{"compound": "AlN", "space_group": "Fm-3m, no. 225", "system": "uniaxial strain ε = +1% along [111]", "method": "PBE", "calculated min. direct gap [eV]": 5.392, "measured": "AlN (F-43m): smallest direct gap = 5.93 eV (film, spectroscopic ellipsometry)"}
{"compound": "ordered MgS0.25Se0.75", "space_group": "R3m, no. 160", "method": "PBEsol", "a-axis lattice constant [Å]": 4.144, "cell parameter along the c axis [Å]": 40.67, "mass density [g/cm^3]": 3.016, "mean nearest-neighbour distance [Å]": 2.520}
{"compound": "Sc8Zr3Fe4", "space_group": "Fm-3m, no. 225", "method": "PBE", "largest atomic spin magnetic moment [Bohr magnetons]": 0.710}
{"compound": "fcc Nb", "method": "PBE", "remark": "doubtful: the cell is unstable against strain in DFT", "C11 [GPa]": -16.90, "C12 [GPa]": 256.2, "C44 [GPa]": -53.76}
{"compound": "MnP-type WP", "space_group": "Pnma", "system": "at 12 GPa", "method": "PBE", "V/N [Å3/atom]": 14.0, "measured": "WP (Pnma) at ambient pressure: volume = 14.39 Å³/atom (diffraction)"}
{"compound": "SnWO5", "space_group": "Pm", "method": "PBEsol", "remark": "doubtful", "effective mass of electrons [m₀]": 0.45}
{"compound": "ordered Hf0.5Zr0.5O2", "space_group": "Cmmm, no. 65", "system": "uniaxial strain ε = +2% along [100]", "method": "PET-MAD-S 1.6 (machine-learned potential)", "V/N [Å3/atom]": 12.9}
{"compound": "SiGe2P4", "space_group": "P21/m", "method": "PET-OMAD-S (machine-learned potential)", "formation energy per atom [eV per atom]": 0.18}
{"compound": "Y2SbTe2S", "space_group": "P-3m1", "method": "r2SCAN", "V/N [Å3/atom]": 28.2}
{"compound": "Li2MnFeO4", "space_group": "P2", "method": "PET-OMat-S (machine-learned potential)", "arithmetic mean of the Voigt and Reuss shear moduli [GPa]": 60.97, "polycrystalline Young's modulus (Hill) [GPa]": 154.8, "Poisson's ratio (Hill)": 0.270, "longitudinal wave speed cL in a polycrystal [km/s]": 6.836, "polycrystalline transverse sound velocity [km/s]": 3.839, "Debye temperature from elastic constants [K]": 601.2}
{"compound": "CuSnO2", "space_group": "P4mm, no. 99", "system": "ε_biax = -1% in the (001) plane", "method": "rev-vdW-DF2", "average Fermi velocity [10⁵ m/s]": 4.378, "strain energy per atom [meV atom⁻¹]": 2.181, "mean in-plane stress (negative in compression) [GPa]": -2.098}
{"compound": "cubic SrTiO3", "space_group": "Pm-3m", "system": "-2% uniaxial strain along [110]", "method": "PET-MAD-S 1.6 (machine-learned potential)", "remark": "without LO-TO splitting", "highest Γ-point phonon frequency [1/cm]": 550, "measured": "unstrained SrTiO3 (cubic perovskite, Pm-3m): highest zone-centre phonon = 546 cm⁻¹ (earlier experimental reports)"}